Simulation summary

Na<sub>3</sub>CuNb<sub>2</sub>Sb<sub>2</sub>O<sub>12</sub> (P-1), (001) surface plane by r2SCAN -> adsorption energy of Cl by the try's functional 0.10 eV
Bi2Mo3O12 (Pbcn), no spin by r2SCAN -> volume 21.8 Å³/atom [expt.: Bi2Mo3O12 (P21/c): volume = 13.99 Å³/atom (diffraction)]
AuIn7Ga8Al16O48 (P2) by HSE06 -> magnetic moment 0.00 μB/atom
Mg2MnN2 (C2/m), (010) surface by r2SCAN+rVV10 -> surface energy 1.23 J/m2